When Ge at the As position in calcium cobalt arsenide (CaCo2As2) in I4/mmm (25% Ge doping) is calculated with r2SCAN+rVV10, the density of states within about 0.4 eV of the Fermi level is 0.553 states/eV per atom, the net spin moment of the cell is 2.74 μB and the largest spin moment on one atom is 0.744 μB.
When bulk Te (P3221) is measured, the band gap is 0.33 eV. When the (0001) face of tellurium (Te) in P3121 (film thickness 8.0 Å) is calculated with DFT-HSE06, the computed band gap is 0.00 eV.
When the (10-10) face of Sc2Al intermetallic in P63/mmc (film thickness 16.8 Å) is calculated with DFT-PBEsol, the density of states within about 0.2 eV of the Fermi level is 1.087 states/eV per atom.
When a neutral Si vacancy (next to 3 Mo, 5 Si and 2 W) in tungsten molybdenum silicide (W2MoSi6) in Fmmm (27-atom cell, μi = μi(pure element)) is calculated with DFT-PBEsol (remark: doubtful: it includes the strain energy of another functional's geometry), the formation energy is 3.16 eV.